Experimentally, unstrained ZrSiO4 (I41/a) has a highest zone-centre phonon of 887 cm⁻¹ (298 K, Raman). Calculations on reidite (zirconium(IV) silicate) (+2.4% biaxial strain in the (001) plane) with PET-OMAD-S+D3(BJ) (machine-learned potential) (remark: without LO-TO splitting) yield a maximum zone-center phonon frequency (no LO-TO splitting) of 837 cm^-1.

Calculations on Al₃BN₂Sb₂ (space group Cm, No. 8) with PBEsol (remark: without LO-TO splitting) yield a maximum zone-center phonon frequency (no LO-TO splitting) of 820 cm^-1.

Calculations on ScGe (space group Cmcm) with MACE-MPA-0 (machine-learned potential) (remark: without LO-TO splitting) yield a maximum zone-center phonon frequency (no LO-TO splitting) of 252 cm^-1.

With r2SCAN, we obtain for MgAg₂SiS₄ (space group I4̄, No. 82) (remark: without LO-TO splitting) a maximum zone-center phonon frequency (no LO-TO splitting) of 497 cm^-1.

With r2SCAN, we obtain for BaSrPH (space group P6₃mc, No. 186) (remark: without LO-TO splitting) a maximum zone-center phonon frequency (no LO-TO splitting) of 904 cm^-1.

Calculations on CaGeF4 (space group Amm2) with PBEsol (remark: without LO-TO splitting) yield a maximum zone-center phonon frequency (no LO-TO splitting) of 380 cm^-1.

With HSE06, we obtain for Cs₃SO₄Br (space group P4̄3m, No. 215) (remark: without LO-TO splitting) a maximum zone-center phonon frequency (no LO-TO splitting) of 1077 cm^-1.

With PET-OMat-S (machine-learned potential), we obtain for Sc4ZrTiIn6 (space group I4/mmm) (remark: without LO-TO splitting) a maximum zone-center phonon frequency (no LO-TO splitting) of 230 cm^-1.

Calculations on InGeSb (space group P2₁3, No. 198) with PBEsol (remark: without LO-TO splitting) yield a maximum zone-center phonon frequency (no LO-TO splitting) of 171 cm^-1.

Calculations on AuSn₂ (space group Pnnm, No. 58) (+4.5% biaxial strain in the (010) plane) with HSE06 (remark: without LO-TO splitting) yield a maximum zone-center phonon frequency (no LO-TO splitting) of 153 cm^-1.

With PET-OMat-S (machine-learned potential), we obtain for CaRh2Zn2B (space group P4/mmm) (remark: without LO-TO splitting) a maximum zone-center phonon frequency (no LO-TO splitting) of 542 cm^-1.

With PET-OMat-S (machine-learned potential), we obtain for molybdenum diphosphide (MoP₂) (space group Cmc2₁, No. 36) (-1.5% uniaxial strain along [100], other dimensions held) (remark: without LO-TO splitting) a maximum zone-center phonon frequency (no LO-TO splitting) of 507 cm^-1.

With r2SCAN, we obtain for RhPdCuAl (space group F4̄3m, No. 216) (+2% biaxial strain in the (111) plane) (remark: without LO-TO splitting) a maximum zone-center phonon frequency (no LO-TO splitting) of 302 cm^-1.

With MACE-MPA-0 (machine-learned potential), we obtain for CuIn (space group P63/mmc) (+3% uniaxial strain along [1-100], other dimensions held) (remark: without LO-TO splitting) a maximum zone-center phonon frequency (no LO-TO splitting) of 201 cm^-1.

Calculations on Ru₂Ni₂GeSi (space group P4mm, No. 99) with PET-OMat-S (machine-learned potential) (remark: without LO-TO splitting) yield a maximum zone-center phonon frequency (no LO-TO splitting) of 402 cm^-1.

With PET-OMAD-S+D3(BJ) (machine-learned potential), we obtain for iodine(V) fluoride (IF₅) (space group Cmc2₁, No. 36) (remark: doubtful: it relaxed to a cell whose proportions differ from the given one's by over 8%; without LO-TO splitting) a maximum zone-center phonon frequency (no LO-TO splitting) of 657 cm^-1.

In experiments on unstrained LaTaO4 (P21/c), the highest zone-centre phonon is 832 cm⁻¹ (polycrystal, 97.5% dense, infrared reflectivity fit). Calculations on LaTaO4 (space group Cmc21) (+3% biaxial strain in the (100) plane) with HSE06 (remark: without LO-TO splitting) yield a maximum zone-center phonon frequency (no LO-TO splitting) of 834 cm^-1.

Calculations on ZrAgGa₂ (space group P4/mmm, No. 123) (+1.5% biaxial strain in the (001) plane) with PBEsol (remark: without LO-TO splitting) yield a maximum zone-center phonon frequency (no LO-TO splitting) of 219 cm^-1.

Calculations on NaVOCl₄ (space group C2, No. 5) (on the lattice of NaTaOCl4) with HSE06+D3(BJ) (remark: without LO-TO splitting) yield a maximum zone-center phonon frequency (no LO-TO splitting) of 1002 cm^-1.

Calculations on CdZnTe₂ (space group Pmm2, No. 25) (-1% biaxial strain in the (001) plane) with r2SCAN (remark: without LO-TO splitting) yield a maximum zone-center phonon frequency (no LO-TO splitting) of 191 cm^-1.

With PBEsol, we obtain for NaAuSnSe2 (space group P2/c) (remark: without LO-TO splitting) a maximum zone-center phonon frequency (no LO-TO splitting) of 241 cm^-1.

Calculations on Mg3Cu3In (space group R-3m) with PBEsol (remark: without LO-TO splitting) yield a maximum zone-center phonon frequency (no LO-TO splitting) of 306 cm^-1.

Calculations on platinum (Pt) (space group Cmcm, No. 63) with PBEsol (remark: without LO-TO splitting) yield a maximum zone-center phonon frequency (no LO-TO splitting) of 181 cm^-1.

With r2SCAN, we obtain for Sn3Si5 (space group P-43m) (remark: without LO-TO splitting) a maximum zone-center phonon frequency (no LO-TO splitting) of 427 cm^-1.

Calculations on Al₅PBi₂Sb₂ (space group R3m, No. 160) (+0.8% biaxial strain in the (0001) plane) with r2SCAN (remark: without LO-TO splitting) yield a maximum zone-center phonon frequency (no LO-TO splitting) of 417 cm^-1.

Calculations on VPd₂Au (space group P4/mmm, No. 123) (+1.5% uniaxial strain along [100], other dimensions held) with PBEsol (remark: without LO-TO splitting) yield a maximum zone-center phonon frequency (no LO-TO splitting) of 270 cm^-1.

Experiment gives unstrained Ge (4-layer polytype, P63/mmc) a highest zone-centre phonon of 299 cm⁻¹ (powder, Raman). Calculations on hexagonal-diamond germanium (space group P6₃/mmc, No. 194) (-1.2% biaxial strain in the (11-20) plane) with AM05 (remark: without LO-TO splitting) yield a maximum zone-center phonon frequency (no LO-TO splitting) of 292 cm^-1.

Calculations on Al2S2BrI (space group Pmm2) with r2SCAN+D3(BJ) (remark: without LO-TO splitting) yield a maximum zone-center phonon frequency (no LO-TO splitting) of 407 cm^-1.

Calculations on Ta₂Se₃ (space group P2₁/m, No. 11) (-3% biaxial strain in the (010) plane) with r2SCAN (remark: without LO-TO splitting) yield a maximum zone-center phonon frequency (no LO-TO splitting) of 287 cm^-1.

Calculations on dibismuth tetroxide (BiO₂) (space group C2/c, No. 15) with PET-OMat-S (machine-learned potential) (remark: without LO-TO splitting) yield a maximum zone-center phonon frequency (no LO-TO splitting) of 624 cm^-1.

Calculations on chalcopyrite silver aluminum ditelluride (-1.6% biaxial strain in the (110) plane) with r2SCAN (remark: without LO-TO splitting) yield a maximum zone-center phonon frequency (no LO-TO splitting) of 320 cm^-1.

Calculations on SrPbCu2O2Se2 (space group P3m1) with rVV10 (remark: without LO-TO splitting) yield a maximum zone-center phonon frequency (no LO-TO splitting) of 461 cm^-1.